DFT-LDA predicts that CdZn3SSe3 in R3m, No. 160 has a compression modulus of 71 GPa.
PET-OMat-S (machine-learned potential) gives Bi2RuFeO6 in R3, No. 146 a compression modulus of 104 GPa.
r2SCAN meta-GGA predicts that LiAuGa2 in Fm-3m, No. 225 (on the lattice of LiIrGa2) has a compression modulus of 161 GPa.
r2SCAN meta-GGA predicts that rock-salt BaS in Fm-3m has a compression modulus of 44 GPa. As measured, BaS (Fm-3m) has a bulk modulus of 55.1 GPa (powder, isothermal, pressure derivative assumed 5.5, static compression).
SevenNet-l3i5 (machine-learned potential) predicts that La2Mn2O7 in Fd-3m, No. 227 has a compression modulus of 169 GPa.
MACE-MPA-0 (machine-learned potential) predicts that HfWSe2Te2 in P2/m, No. 10 has a compression modulus of 26 GPa.
PET-MAD-S 1.6 (machine-learned potential) gives In4PAsSb2 in R3m a compression modulus of 50 GPa.
r2SCAN meta-GGA predicts that Th2GaH4 in I4/mcm, No. 140 has a compression modulus of 104 GPa.
DFT (PBEsol) predicts that Al2CS in R3m, No. 160 has a compression modulus of 98 GPa.
DFT-LDA gives YAl3N4 in Pm-3m, No. 221 a compression modulus of 223 GPa.
PET-OMat-S (machine-learned potential) gives CaHfPd10 in P6/mmm, No. 191 a compression modulus of 134 GPa.
optB88-vdW predicts that B2 AlRu in Pm-3m, No. 221 has a compression modulus of 200 GPa. Measurements on it find a bulk modulus of 208 GPa (polycrystal, experimental column of Table 8).
DFT-LDA predicts that HfSSe in P3m1, No. 156 has a compression modulus of 40 GPa.
PET-OMat-S (machine-learned potential) gives PtCo3Ti2Si2 in Pm, No. 6 a compression modulus of 159 GPa.
DFT (PBE) predicts that Ga5AlAs6 in C222, No. 21 has a compression modulus of 63 GPa.
GFN1-xTB (tight binding) gives GeSi3 in P-4m2, No. 115 a compression modulus of 81 GPa.